Sn₂SrSe₃ in P3̄m1; HSE03; computed smallest direct gap: 0.644 eV
RbK2H2F in I4/mmm, +0.75% biaxial strain in the (001) plane; DFT-LDA; energy relative to the unstrained cell: 0.435 meV/atom; mean in-plane stress, positive in tension: 0.457 GPa
Sb₃GaN₂As₂ in Cmm2; PET-OMat-S (machine-learned potential); lowest optical phonon at the zone centre (negative if imaginary): -112.3 cm⁻¹
wurtzite magnesium selenide, -0.75% biaxial strain parallel to (112̄0); r2SCAN meta-GGA; static dielectric constant: 6.7
AlB₃P₃As in Pm; HSE06 hybrid DFT (remark: doubtful: it includes the strain energy of another functional's geometry); formation energy: -0.22 eV per atom
C54 titanium disilicide in Fddd, +1.6% biaxial strain parallel to (100); optB88-vdW; computed band gap: 0.00 eV [experiment: unstrained TiSi2 (Fddd): band gap = 0 eV (a metal, no gap)]
rhombohedral barium titanate, +0.8% biaxial strain parallel to (0001); PBEsol+U (remark: doubtful); volume: 12.9 Å³ per atom [experiment: unstrained BaTiO3 (R3m): volume = 12.83 Å³/atom (diffraction)]
paramontroseite vanadium dioxide, -1% biaxial strain parallel to (001); r2SCAN meta-GGA; lowest optical phonon at the zone centre (negative if imaginary): 74.08 cm⁻¹